First-principles data

r2SCAN+rVV10 run on copper cadmium gallium telluride CuCd2GaTe4 (I-4) finished: calculated lowest direct bandgap = 0.75 eV
HSE06 hybrid DFT run on ordered Mg0.25Zn0.75O (Pmn21) finished: calculated lowest direct bandgap = 3.19 eV, theoretical density = 4.96 g/cc, energy above the convex hull of competing phases = 18 meV per atom [lab value: Mg0.25Zn0.75O (alloy, wurtzite, P63mc): band gap = 3.8 eV (film, 300 K, optical absorption)]
HSE06 hybrid DFT run on Ag2HgGeSeS3 (Cm) finished: calculated lowest direct bandgap = 1.10 eV, calculated energy gap including spin-orbit interaction = 1.09 eV
HSE06 hybrid DFT run on Ba3Sn2 intermetallic (P43212) finished: calculated lowest direct bandgap = 0.94 eV, calculated energy gap including spin-orbit interaction = 0.73 eV
HSE06 hybrid DFT run on beta-Sr2SiO4 finished: calculated lowest direct bandgap = 6.35 eV, theoretical density = 4.51 g/cc, energy above the convex hull of competing phases = -51 meV per atom [lab value: Sr2SiO4 (orthorhombic, Pnma): density = 4.5 g/cm³ (298 K)]
HSE06 hybrid DFT run on silver cadmium aluminum sulfide AgCd2AlS4 (I-4) finished: calculated lowest direct bandgap = 2.38 eV
HSE06 hybrid DFT run on trirutile-type Bi2MgO6 finished: calculated lowest direct bandgap = 1.04 eV [lab value: optical gap = 1.61 eV (diffuse reflectance)]
HSE06+D3 run on Ba3Sc2O5Br2 (I4/mmm) finished: calculated lowest direct bandgap = 5.44 eV, theoretical density = 5.61 g/cc, energy above the convex hull of competing phases = -13 meV per atom
HSE06 hybrid DFT run on Ga2SiO5 (Pnnm) finished: calculated lowest direct bandgap = 5.41 eV, calculated energy gap including spin-orbit interaction = 5.41 eV, theoretical density = 4.40 g/cc, energy above the convex hull of competing phases = 17 meV per atom
HSE06 hybrid DFT run on ordered Sr0.5Ca0.5Ga2O4 (Imm2) finished: calculated lowest direct bandgap = 4.72 eV, calculated energy gap including spin-orbit interaction = 4.72 eV
HSE06 hybrid DFT run on calcium yttrium telluride CaY2Te4 (P2/m) finished: calculated lowest direct bandgap = 1.28 eV, theoretical density = 4.97 g/cc, energy above the convex hull of competing phases = 10 meV per atom
r2SCAN meta-GGA run on scandium titanium oxide Sc2Ti2O7 (Fd-3m) finished: calculated lowest direct bandgap = 2.82 eV
HSE06 hybrid DFT run on AlSe4Cl4 (Pca21) finished: calculated lowest direct bandgap = 1.96 eV, calculated energy gap including spin-orbit interaction = 1.95 eV, theoretical density = 2.75 g/cc, energy above the convex hull of competing phases = -14 meV per atom
HSE06+D3 run on Ag2CdSiSe4 (Pmn21) finished: calculated lowest direct bandgap = 1.58 eV, theoretical density = 5.67 g/cc, energy above the convex hull of competing phases = 10 meV per atom
HSE06 hybrid DFT run on ordered CuIn0.5Al0.5Te2 (I-4) finished: calculated lowest direct bandgap = 1.56 eV, theoretical density = 5.56 g/cc, energy above the convex hull of competing phases = 3 meV per atom
HSE06 hybrid DFT run on cesium platinum selenide Cs2Pt3Se4 (Fmmm) finished: calculated lowest direct bandgap = 2.39 eV
HSE06 hybrid DFT run on Ga4SnSb2Te (I-42m) finished: calculated lowest direct bandgap = 0.66 eV, calculated energy gap including spin-orbit interaction = 0.44 eV, theoretical density = 5.41 g/cc, energy above the convex hull of competing phases = 18 meV per atom
r2SCAN+U run on BaPr3Ni2O8 (Amm2) (remark: 4f levels left out) finished: calculated lowest direct bandgap = 0.55 eV, calculated energy gap including spin-orbit interaction = 0.54 eV
r2SCAN meta-GGA run on zinc indium tin phosphide ZnIn2SnP4 (I-42m) finished: calculated lowest direct bandgap = 1.07 eV
HSE06 hybrid DFT run on Sr2SF2 (P-3m1) finished: calculated lowest direct bandgap = 4.64 eV
HSE06 hybrid DFT run on MgAl2GeN4 (Pmn21) finished: calculated lowest direct bandgap = 4.84 eV
HSE06 hybrid DFT run on CdZn3S4 (P3m1) finished: calculated lowest direct bandgap = 2.74 eV [lab value: Cd0.25Zn0.75S (alloy, P63mc): band gap = 3.2 eV (film, optical absorption)]
HSE06 hybrid DFT run on manganese vanadium oxide Mn2VO5 (Pnma) finished: calculated lowest direct bandgap = 2.71 eV, theoretical density = 4.09 g/cc, energy above the convex hull of competing phases = 29 meV per atom
HSE06 hybrid DFT run on LiGaO2 (Pna21) finished: calculated lowest direct bandgap = 5.09 eV, calculated energy gap including spin-orbit interaction = 5.09 eV [lab value: band gap = 5.2 eV, band gap = 5.6 eV (powder, optical band gap)]